optB88-vdW//r2SCAN+rVV10 predicts that the reaction C5H13O3Si* + H* → C5H14O3Si at a full inhibitor layer of trimethoxy(propyl)silane (bound by Si(nPr)(OMe)3 + H* → SiC5H13O2* + CH4O; 2.5 per nm²) on amorphous HfO2 with 6.7 OH/nm² (1.19 nm² cell) (remark: r2SCAN+rVV10 missed its lab check on layers' densities and losses; one patch of a glass that a learned potential made) has an energy change of reaction, with the products still adsorbed of 1.06 eV, a reaction energy ΔE, products fully separated of 2.30 eV and an energy of desorption of the volatile product of 1.25 eV.
r2SCAN + SOC + Boltzmann transport with a constant relaxation time gives RhGa3 (space group P4_2/mnm) (r2SCAN structure) (remark: the same calculation in r2SCAN missed its lab check on Hall coefficients for a constant mean free path; a component's sign depends on the scattering that is assumed) an ordinary Hall coefficient R0 at 295 K in a weak field parallel to a (negative for electron-like carriers) of -0.997 ×10⁻¹⁰ m³/C, a 295 K low-field ordinary Hall coefficient (B along c, electrons negative, holes positive) of -37.7 ×10⁻¹⁰ m³/C and an ordinary Hall coefficient R0 in the weak-field limit at 295 K, averaged over directions (negative for electron-like carriers) of -13.2 ×10⁻¹⁰ m³/C.
rev-vdW-DF2 gives one Al atom on a free-standing trigonal-prismatic (1H) TaS2 monolayer missing one S atom from its upper face (remark: the same calculation in r2SCAN+rVV10 missed its lab check) an E_sheet + E_free atom − E_sheet+atom at the most stable site of 3.28 eV, an energy at the top of the pass-through barrier, relative to the atom far from the sheet of -0.29 eV, a most favourable site energy per Al atom relative to bulk Al of 0.06 eV, a formation energy of the pass-through transition state, referenced to bulk Al of 3.05 eV, a lowest-energy-site energy with respect to an adatom on the pristine monolayer of 0.15 eV and an energy at the through-sheet saddle point with respect to an adatom on the defect-free sheet of 3.14 eV.
RPBE//r2SCAN+rVV10 gives the etch step (*O)2Si(OH)2 + HCOOH(g) → (*O)Si(OCHO)(OH)2 + *OH (HCOOH breaking the Si-O back bond; once the site has reacted with 1 H2O) on amorphous SiO2 with a surface OH density of 4.1 nm⁻² (at the Si that starts bonded to O at 1.61, O at 1.63, O at 1.63 and O at 1.63 Å, whose 1.63 Å bond breaks, 1.45 nm² cell) (remark: r2SCAN+rVV10 missed its lab check on barriers; one patch of a glass that a learned potential made; one site of one small amorphous model; the surface is metastable, as it has a lower form) a ΔE‡ relative to the adsorbed reactants of 1.61 eV, a transition-state energy relative to the separated reactants of 1.38 eV and an energy barrier for the reverse reaction of 0.98 eV.
rev-vdW-DF2 predicts that the bond scission of adsorbed CH3NCN that gives CH3N* and CN* on the Si-terminated (111) surface of CoSi2 (remark: not checked against measurements) has a reaction energy with each species adsorbed separately of 0.46 eV.
LAK on r2SCAN geometries predicts that an O atom (bonded to 3 Ga; 2.47 Å from the defect) at an O vacancy holding one H (charge +1; as H on metal; the missing O was bonded to 3 Ga; nearest metals Ga at 1.7 Å, Ga at 1.8 Å, Ga at 2.4 Å, Ga at 3.0 Å and Ga at 3.1 Å) in amorphous Ga2O3 (remark: such values missed their lab check; a learned potential made the glass; includes a lasting rearrangement of the glass) has a ¹⁷O NMR quadrupolar coupling parameter C_Q of 5.28 MHz.
DFT (LDA) predicts that rutile TiO2 with 1 Ga for Ti and 1 interstitial Li in 8 formula units (lowest arrangement found, stress-free, space group P-1, the ideal rutile cell's axes a ≤ b) (remark: not checked against measurements) has a lattice parameter a of 4.518 Å, a unit cell parameter b of 4.652 Å, a c-axis lattice constant of 2.912 Å, a volume per formula unit of 30.59 Å³ and a maximum lattice angle deviation from 90° of 0.3 deg.
In the lab, Al5Mo (R-3c) shows a = 4.951, c = 26.23 Å (diffraction). DFT-PBEsol gives Al5Mo (space group R-3c) a lattice parameter a of 4.9119 Å and a c-axis lattice parameter of 26.1461 Å.